Q: What does SevenNet-0 (machine-learned potential) give for Al3 Ce1 Fe2 (space group P6/mmm) (remark: not the ground state)?
A: The lowest optical phonon at the zone centre (negative if imaginary) is 39.16 cm⁻¹.

Q: What does DFT-r2SCAN give for Pb5CdSeTe5 (space group P3m1) (-2.4% biaxial strain in the (0001) plane, other dimensions held)?
A: The calculated smallest direct gap is 0.966 eV.

Q: What does DFT-r2SCAN give for Pb3Si3N8 (space group P-6) (+1.6% biaxial strain in the (0001) plane)?
A: The calculated smallest direct gap is 0.220 eV.

Q: What does SevenNet-l3i5 (machine-learned potential) give for VW3 (space group Immm)?
A: The lowest optical phonon at the zone centre (negative if imaginary) is 111.8 cm⁻¹.

Q: What does DFT-PBEsol give for NbPdSi (space group Pnma)?
A: The density of states within about 0.4 eV of the Fermi level is 0.569 states/eV per atom.

Q: What does DFT-HSE06 give for Ag2CeN2 (space group P-3m1) (remark: doubtful: it includes the strain energy of another functional's geometry)?
A: The formation energy is -0.3 eV/atom.

Task: estimate the DFT-PBEsol result for Nb3 Ru5 Ti2 (space group P4/mmm).
Answer: volume 15 Å³/atom

Task: estimate the PET-OMat-S (machine-learned potential) result for Al3 Co3 Ti2 (space group R-3m) (using the Ti2Al3Pt3 cell parameters).
Answer: elastic constant C44 40.38 GPa, Poisson's ratio (Hill average) 0.218, longitudinal speed of sound in a polycrystal 4.967 km/s, transverse speed of sound in a polycrystal 2.981 km/s and elastic Debye temperature 394.0 K

Q: What does SCAN+rVV10 give for Au1 Sn4 (space group I41/a) (remark: doubtful: it includes the strain energy of another functional's geometry)?
A: The formation energy is 0.0 eV/atom.
As measured, Au1 Sn4 (Aea2) has a formation enthalpy of -39.5 kJ/mol, or -0.08188 eV/atom (solution calorimetry).

Q: What does DFT (LDA) give for Ir6 Mn1 Ta1 (space group P4/mmm) (parallel spin configuration)?
A: The volume is 14 Å³/atom.

Task: estimate the rVV10 result for Rn (space group Fm-3m).
Answer: electron effective mass 0.26 m_e

Q: What does DFT-r2SCAN give for Co3 Ir3 Mo2 (space group Pm) (+1.5% [100] uniaxial strain)?
A: The magnetic moment is 0.4 μB/atom.

Q: What does SCAN give for diaboleite (H4Pb2CuO4Cl2)?
A: The magnetic moment is 0.1 μB/atom.

Q: What does MN15-L give for Hf1 Pt1 S3 Te1 (space group P3m1) (+1.5% [0001] uniaxial strain)?
A: The electron effective mass is 0.67 m_e.

Q: What does PET-OMat-S (machine-learned potential) give for Co1 Ni5 (space group P-62m)?
A: The elastic constant C44 is 65.35 GPa, the Poisson's ratio (Hill average) is 0.312, the longitudinal speed of sound in a polycrystal is 5.867 km/s, the transverse speed of sound in a polycrystal is 3.068 km/s and the elastic Debye temperature is 462.1 K.

Q: What does rev-vdW-DF2 give for ordered In0.875Ga0.125Se0.5S0.5 (space group P3m1) (-0.75% [0001] uniaxial strain)?
A: The electron effective mass is 0.10 m_e.